Computed values

MoWO₆ (P2₁/m, No. 11), -1% biaxial strain in the (001) plane | rev-vdW-DF2 | energy relative to the unstrained cell: 2.590 meV/atom | mean in-plane stress, positive in tension: -3.182 GPa
C (R-3m), +1.2% biaxial strain in the (0001) plane | rev-vdW-DF2 | volume: 9.3 Å³ per atom [measured: unstrained C (Fd-3m): volume = 5.67 Å³/atom (diffraction)]
Zn₃CdO₄ (Cm, No. 8), P1 order with 46% unlike pairs | DFT-PBE (remark: doubtful: it includes the strain energy of another functional's geometry) | energy relative to the Cm order: -8.361 meV/atom
AlIn₂Sb₃ (P3̄m1, No. 164) | SCAN (remark: doubtful: it includes the strain energy of another functional's geometry) | energy of formation: -0.01 eV per atom
Ru₃MoTi₂Si₃ (Amm2, No. 38) | PET-OMAD-S (machine-learned potential) | shear modulus (Hill average): 91.07 GPa | Young's modulus (Hill average): 239.5 GPa | Poisson's ratio (Hill average): 0.315 | longitudinal speed of sound in a polycrystal: 6.625 km/s | transverse speed of sound in a polycrystal: 3.445 km/s | elastic Debye temperature: 477.1 K
NiCoFe₂ (P4/mmm, No. 123), -0.75% uniaxial strain along [100] | PET-OMat-S (machine-learned potential) | energy relative to the unstrained cell: 0.216 meV/atom | uniaxial stress, positive in tension: -0.767 GPa
RbCs₂Ge₃I₉ (P3̄m1, No. 164) | PET-OMAD-S (machine-learned potential) | volume: 39.5 Å³ per atom
In₂SeS (P6̄m2, No. 187) | DFT (LDA) | mean electron mass: 0.07 electron masses
Nb₃RuO₈ (Immm, No. 71) | DFT-PBEsol | volume: 11.3 Å³ per atom
NbScSe₆, nanosheet, on the lattice of LuNbSe6 | DFT-PBEsol | density of states within about 0.2 eV of the Fermi level: 0.264 states/eV per atom
zinc-blende silver bromide, +1% biaxial strain in the (001) plane | PBEsol+D3(BJ) | computed band gap: 0.80 eV [measured: unstrained AgBr (Fm-3m): band gap = 2.68 eV]
Na3PS2Se2 (Fmm2) | PET-OMAD-S (machine-learned potential) | bulk modulus: 22 GPa
tin monoselenide, nanosheet, -0.75% biaxial strain in its plane | HSE06@PBE | computed smallest direct gap: 1.127 eV
HgZnSe2 (P3m1), -0.8% biaxial strain in the (10-10) plane | TPSS | volume: 26.5 Å³ per atom
A15 AlMo₃ | DFT-PBE | lattice constant a: 4.968 Å | density: 8.527 g/cm³ | mean distance to the nearest neighbour: 2.557 Å [measured: a = 4.95 Å (A15), density = 8.619 g/cm³ (X-ray)]
CdSnSTe (R3m) | DFT-PBE (remark: doubtful: the gap is so narrow that the bands may be inverted) | mean electron mass: 0.17 electron masses
ZrCaO₂I₂ (P4mm, No. 99), at 2 GPa | DFT (r2SCAN) | computed band gap: 1.51 eV
Ge2SbScTe5 (P3m1) | rev-vdW-DF2 | hole mass (harmonic mean over directions): 0.121 m_e
NiIrSi₂ (P4mm, No. 99) | DFT-PBEsol | lowest optical phonon at the zone centre (negative if imaginary): 142.1 cm⁻¹
B2 OsHf | vdW-DF-cx | volume: 16.9 Å³ per atom [measured: volume = 16.99 Å³/atom (diffraction)]
GeBiSbSe₄ (I4̄m2, No. 119) | PET-OMat-S (machine-learned potential) (remark: without LO-TO splitting) | top optical phonon: 131 cm⁻¹
InYB₂N₄ (P2/m, No. 10) | PET-MAD-S 1.6 (machine-learned potential) | volume: 13.3 Å³ per atom
InGaN2 (Pmc21) | HSE06@PBE | computed band gap: 1.58 eV [measured: In0.5Ga0.5N (alloy, wurtzite, P63mc): band gap = 1.75 eV (film, 295 K, optical absorption)]
CoCaCO₂ (P4/mmm, No. 123) | DFT-PBE | density of states within about 0.2 eV of the Fermi level: 0.625 states/eV per atom | spin polarisation near the Fermi level: -22.06 % | largest spin moment on one atom: 0.318 μB
Mo₂TiWTe₈ (Pmm2, No. 25), +1.5% uniaxial strain along [100], other dimensions held | rev-vdW-DF2 | mean distance to the nearest neighbour: 2.744 Å | shortest distance from Ti to its first shell of neighbours: 2.754 Å | longest distance from Ti to its first shell of neighbours: 2.799 Å
PbLaLiP₂ (Pmmm, No. 47), -0.75% biaxial strain in the (001) plane | DFT-PBE (remark: doubtful) | energy relative to the unstrained cell: 1.139 meV/atom
Mo₂TaCN₂ (P6̄m2, No. 187) | DFT-PBEsol | density: 11.16 g/cm³ | mean distance to the nearest neighbour: 2.182 Å | lattice constant a: 2.896 Å | lattice constant c: 8.460 Å | mean distance from the Mo site to its 6 nearest neighbours: 2.180 Å
VCuKN₂ (P4̄m2, No. 115), -1% biaxial strain in the (001) plane | DFT-PBEsol | volume: 14.7 Å³ per atom
BaCa3 (Fm-3m) | MACE-MPA-0 (machine-learned potential) | shear modulus (Hill average): 6.18 GPa | Young's modulus (Hill average): 16.20 GPa | elastic constant C11: 15.94 GPa | elastic constant C12: 13.42 GPa | elastic constant C44: 15.09 GPa | Poisson's ratio (Hill average): 0.311
Y4GaN5 (R-3m) | DFT-PBE | density: 5.975 g/cm³ | mean distance to the nearest neighbour: 2.383 Å | lattice constant a: 3.417 Å | lattice constant c: 40.84 Å | mean distance from the Y site to its 6 nearest neighbours: 2.425 Å
HfSi2O6 (C222) | DFT-PBEsol | energy of formation: -2.97 eV per atom
NiCoSi₄ (R3̄m, No. 166), -2.4% uniaxial strain along [0001] | GFN1-xTB (tight binding) | energy relative to the unstrained cell: 3.470 meV/atom | uniaxial stress, positive in tension: -3.204 GPa